First-principles data

With LDA, we obtain for a neutral v(Zn) center (site 3 of 4) in Mg₃Zn₄S₇ in Cm (42-atom simulation cell) (remark: doubtful: the moment doesn't fit the electron count, so bands are partly filled on this k-mesh) a net spin moment of the cell of 1.718 μB and a largest spin moment on one atom of 0.295 μB. Calculations on Al substituting for Ti (6-fold site) in Ti3C2Si in P63/mmc (1 in 24) with PBEsol yield a substitution energy of 3.0 eV. Calculations on ZrIr₂In(100) in I4/mmm (film thickness 8.6 Å) with PBEsol yield a surface energy of 2.1 J/m². With PBEsol, we obtain for FeCo₅Ga₆(001) in Immm (film thickness 12.0 Å) a calculated band gap of 0.0 eV. With r2SCAN+rVV10, we obtain for Sr3CoC3P2N in Pm a calculated band gap of 0.5 eV. With r2SCAN-L, we obtain for SnSb₃(0001) in R3̄m (film thickness 11.0 Å) (remark: doubtful) a density of states within about 0.2 eV of the Fermi level of 0.354 states/eV per atom. With PBEsol, we obtain for BeGeSb₂(110) in I4̄2d (film thickness 4.1 Å) an electron affinity of 4.5 eV. With TASK, we obtain for Sc₄Au₃Ge(101̄0) in R3̄m (film thickness 6.8 Å) a work function of 2.9 eV. With r2SCAN+rVV10, we obtain for ZnC in P3̄m1 (remark: doubtful) a density of states within about 0.4 eV of the Fermi level of 0.177 states/eV per atom. Experimentally, CoSb2O6 (P42/mnm) has an ordered moment of 3.3 μB (for Co, give or take 0.2, extrapolated to 0 K, by neutron diffraction). Calculations on CoSb2O6 in P-31m with HSE06 (remark: not the ground state) yield a largest spin moment on one atom of 2.774 μB. Calculations on a Ti(In) center in β-InSe (site fraction 1/16) with MACE-MPA-0+D3(BJ) (machine-learned potential) yield a substitution energy of 0.1 eV. Calculations on ordered Ga₀.₇₅Al₀.₂₅P₀.₇₅Sb₀.₂₅ in R3m with mBEEF (remark: doubtful: the gap is so narrow that the bands may be crossed or inverted) yield a calculated smallest direct gap of 0.134 eV. Calculations on the (11-20) surface of Au2AgInSb in P3m1 (8.6 Å film) with PBEsol yield a surface energy of 0.6 J/m². With LDA, we obtain for CsCl-type RhIn in Pm3̄m a density of states within about 0.4 eV of the Fermi level of 0.517 states/eV per atom. With HSE06, we obtain for the (110) surface of Fe3Pt2Ni in P4/mmm (3.7 Å film) a net magnetic moment of 2.0 μB per atom. Calculations on a neutral v(Pd) center in CaPdO₃ in P6₃22 (30-atom supercell, referenced to the pure elements) with r2SCAN yield a formation energy of 5.4 eV. With WC, we obtain for a neutral v(Te) center in AgAlSnTe₄ in I4̄ (35-atom supercell, referenced to the pure elements) (remark: doubtful: it includes the strain energy of another functional's geometry) a formation energy of 1.6 eV. With r2SCAN, we obtain for TiVO₄(110) in C222₁ (film thickness 9.2 Å) a net magnetic moment of 0.2 μB per atom. With r2SCAN, we obtain for NbCu₂(110) in I4/mmm (film thickness 9.6 Å) a surface energy of 2.0 J/m². Calculations on a Sc(Zr) center in Zr₆GaBi in Pm3̄ (site fraction 1/24) with PBEsol yield a substitution energy of -0.1 eV. With r2SCAN, we obtain for a neutral v(O) center (4-fold site) in K₄RuN₆O₁₂ in R3̄ (46-atom supercell, referenced to the pure elements) a formation energy of 2.4 eV. With LDA, we obtain for WRuO₄ in Cmmm (remark: doubtful: it includes the strain energy of another functional's geometry) a formation energy of -1.9 eV per atom. With MACE-MPA-0 (machine-learned potential), we obtain for a Ni(Cu) center in Au₄CuSn₃ in P6̄m2 (site fraction 1/4) a substitution energy of 0.5 eV. With r2SCAN0, we obtain for BaCu₂P₄ in Fddd a calculated band gap of 1.5 eV. With r2SCAN, we obtain for Co₄CuSe₈(001) in F4̄3m (film thickness 4.9 Å) a surface energy of 0.4 J/m². With EAM (force field), we obtain for TaAuAg in P4/nmm a volume of 17 Å³ per atom. With vdW-DF-cx, we obtain for a Ge(N) center in PNF₂ in Cmc2₁ (site fraction 1/8) a net spin moment of the cell of 1 μB and a largest spin moment on one atom of 0.614 μB. With r2SCAN+SOC, we obtain for tetragonal U₃Si(101) (film thickness 9.7 Å) (remark: doubtful: it includes the strain energy of another functional's geometry) a surface energy of 1.8 J/m². With BEEF-vdW, we obtain for ScRu₃Sn₂(101̄0) in P3̄m1 (film thickness 11.7 Å) (remark: doubtful: it includes the strain energy of another functional's geometry) a surface energy of 1.9 J/m². With r2SCAN, we obtain for As substituting for P in Rb2K2HgP2 in R-3m (1 in 8) a substitution energy of -0.3 eV. Calculations on Cd₉Se₃Te₅S in P3 (well-separated dopants) with SCAN (remark: doubtful: it includes the strain energy of another functional's geometry) yield an interaction energy of the pair (negative for attraction) of -0.009 eV. With LDA, we obtain for Y₂RuNi(110) in P4/mmm (film thickness 4.7 Å) (remark: doubtful: it includes the strain energy of another functional's geometry) a surface energy of 1.6 J/m².